Calculated properties

| formula | space group | system | theory | remark | result | expt. |
|---|---|---|---|---|---|---|
| Zn3S2Se | Imm2 | Al substituting for Zn (next to 2 S and 2 Se), 1 in 15 | PBE | doubtful: it includes the strain energy of another functional's geometry | substitution energy 0.92 eV | - |
| Sr₄Al₃GaSi₄H₄ | No. 156 | - | PBEsol | - | energy of formation -0.47 eV per atom | - |
| Ta | Im-3m | (110) surface, 13.9 Å film | r2SCAN | doubtful: it includes the strain energy of another functional's geometry | surface energy 2.52 J/m² | Ta (Im-3m): mean surface energy = 2.5 J/m² (solid at melting point) |
| Bi₄S₃Te₃ | No. 12 | two-dimensional crystal, thickness 1 layer | LDA | - | calculated band gap 0.39 eV | bulk Bi2Te1.5S1.5 (alloy, R-3m): band gap = 0.2 eV (ARPES at 10-80 K) |
| Co4Pt2Ni | C2/m | (100) surface, 8.5 Å film | PBEsol | - | calculated band gap 0.00 eV | - |
| SnWS₂TeSe | No. 156 | - | vdW-DF-cx | - | density of states within about 0.4 eV of the Fermi level 0.244 states/eV per atom | - |
| Ta₃TiC₄ | No. 47 | neutral Ti-on-Ta antisite defect (TiTa) (site 1 of 2), cell size N_atoms = 32 | PBE | doubtful | density of states within about 0.4 eV of the Fermi level 0.317 states/eV per atom | - |
| CdZrSb2 | P3m1 | - | PBE | - | bulk modulus 38 GPa | - |
| WS₂ | No. 194 | two-dimensional crystal, thickness 1 layer | MS2 | - | calculated smallest direct gap 1.972 eV | WS2 (P63/mmc): smallest direct gap = 1.97 eV (roughly, as the A exciton's energy, at an unstated temperature, by spectroscopic ellipsometry, on exfoliated multilayer flakes) |
| LiBeAs | P4/nmm | (100) surface, 5.6 Å film | PBE | - | ionization potential 4.24 eV | - |
| half-Heusler MnCoSb | - | Ni-on-Co substitution (NiCo), 1 out of 8 | PBEsol | doubtful: it includes the strain energy of another functional's geometry | substitution energy -0.26 eV | - |
| CdZn₃S₂Se₂ | No. 35 | neutral Zn-on-Cd antisite defect (ZnCd), cell size N_atoms = 32 | PBEsol | - | calculated widest gap near the Fermi level 1.238 eV; calculated gap between filled and empty levels 1.238 eV | - |
| (001)-oriented PdNi₅ surface | No. 10 | 6.1 Å thick film | vdW-DF-cx | doubtful: it includes the strain energy of another functional's geometry | surface energy 2.78 J/m² | - |
| CoCuSi2 | Pmc21 | (010) surface, 11.5 Å film | PBE | - | work function 3.99 eV | - |
| Ga₄Se₃S | No. 156 | neutral Se-on-S antisite defect (SeS) (site 1 of 2), 48-atom simulation cell, with respect to the elemental phases | SevenNet-0+D3(BJ) (machine-learned potential) | - | defect formation energy 0.22 eV | - |
| HfZrCN | R3m | Na substituting for Hf, 1 in 7 | PET-OMat-S (machine-learned potential) | - | substitution energy 4.02 eV | - |
| InAlP₂ | - | slab model of the (112̄0) surface, ~8 Å thick ({110} of the parent cubic lattice), outermost P replaced by Sb | r2SCAN | - | electron affinity 3.78 eV | - |
| SnGe₃Si₂N₈ | No. 6 | - | HSE06 | - | calculated widest gap near the Fermi level 3.606 eV; calculated gap between filled and empty levels 3.606 eV | - |
| CsAuBr₃ perovskite | No. 139 | - | PET-OMat-S (machine-learned potential) | - | volume 37.4 Å³ per atom | - |
| (112̄0)-oriented K₂Sn₂CTe surface | No. 156 | 5.7 Å thick film | PET-OMat-S (machine-learned potential) | - | surface energy -0.03 J/m² | - |
| (112̄0)-oriented MgCd₃ZnTe₅ surface | No. 160 | 4.5 Å thick film | PBEsol+D3(BJ) | - | ionization potential 5.46 eV | - |
| BiInAsSb | No. 160 | - | PBE | doubtful | mean Fermi velocity 8.998 10⁵ m/s | - |
| (111)-oriented cubic Ag₂O surface | No. 224 | 11.1 Å thick film | HSE06 | - | calculated smallest direct gap 1.408 eV | bulk Ag2O (Pn-3m): band gap = 1.2 eV (300 K) |
| RuNiGe2 | Pmn21 | - | PBE | - | lowest optical phonon at the zone centre (negative if imaginary) 89.82 cm⁻¹ | - |
| TaWMo₃P₅ | No. 156 | neutral Mo-on-P antisite defect (MoP) (site 4 of 5), 30-atom simulation cell, with respect to the elemental phases | PBEsol | doubtful: it includes the strain energy of another functional's geometry | defect formation energy 4.98 eV | - |
| MnFeNi | No. 156 | - | PBE | doubtful: it includes the strain energy of another functional's geometry | energy of formation 0.08 eV per atom | - |
| HfZrN₂ | No. 187 | neutral vacant Zr site (VZr), 36-atom simulation cell, with respect to the elemental phases | PET-MAD-S 1.6 (machine-learned potential) | - | defect formation energy 3.95 eV | - |
| ZrTi₃O₈ | No. 71 | - | MACE-MPA-0 (machine-learned potential) | - | volume 11.3 Å³ per atom | - |
| In₄ScAlAs₅N | No. 156 | - | PET-MAD-S 1.6 (machine-learned potential) | - | bulk modulus 65 GPa | - |
| rock-salt InP | Fm-3m | - | r2SCAN | doubtful | density of states within about 0.4 eV of the Fermi level 0.440 states/eV per atom | - |
| (100)-oriented InGaAlN₃ surface | No. 4 | 9.8 Å thick film | PBEsol | - | electron affinity 4.15 eV | - |
| (010)-oriented γ-AlH₃ surface | - | 7.3 Å thick film | PBEsol | doubtful: the cells may differ in a second way, such as a distortion that only some of them made, so their differences needn't come from the stated change | surface energy 0.26 J/m² | - |